Calculated properties

WC run on 3R-copper aluminum oxide, -0.8% equibiaxial strain in (0001) (remark: doubtful) finished: hole effective mass (harmonic mean over directions) = 1.101 m0 [expt.: unstrained CuAlO2 (delafossite 3R, R-3m): hole mass = 0.6 m_e (single crystal, in the basal plane, 300 K, ARPES)]
DFT-PBE run on ZnMgO2 (P3m1) finished: hole effective mass (harmonic mean over directions) = 0.977 m0
r²SCAN+rVV10 run on GaYN2 (P3m1) (remark: doubtful) finished: hole effective mass (harmonic mean over directions) = 3.193 m0
vdW-DF2 run on Li4SiGeO6 (Cm) finished: hole effective mass (harmonic mean over directions) = 2.872 m0